Computed values

We ran HSE06+D3 on CuPt-ordered InGaP2 (space group R3m) (remark: without LO-TO splitting) and found that its ω_max(Γ) is 379 cm⁻¹. Measurements on InGaP2 (alloy, F-43m) find a highest zone-centre phonon of 372 cm⁻¹ (infrared transmission).
When spinel GeMg2O4 is calculated with hybrid DFT (HSE06) (remark: without LO-TO splitting), the ω_max(Γ) is 783 cm⁻¹. Experiment gives it a highest zone-centre phonon of 777 cm⁻¹ (powder, Raman).
We ran hybrid DFT (HSE06) on perovskite LuGaO3 (space group Pnma) (remark: without LO-TO splitting) and found that its ω_max(Γ) is 682 cm⁻¹.
When K2NiF4-type Ba2O4Pb is calculated with r2SCAN0 (remark: without LO-TO splitting), the ω_max(Γ) is 586 cm⁻¹.
We ran r2SCAN0 on Ba3Hf2O7 (space group I4/mmm) (remark: without LO-TO splitting) and found that its ω_max(Γ) is 695 cm⁻¹.
We ran DFT (r2SCAN) on the scandium tungsten oxide Sc6WO12 (space group R-3, no. 148) (remark: without LO-TO splitting) and found that its ω_max(Γ) is 840 cm⁻¹.
We ran r2SCANh on HgMgP4Si2 (space group I-4, no. 82) (remark: without LO-TO splitting) and found that its ω_max(Γ) is 489 cm⁻¹.
When FeGeSbO6 (space group P42nm) is calculated with r2SCAN+U (remark: without LO-TO splitting), the ω_max(Γ) is 797 cm⁻¹.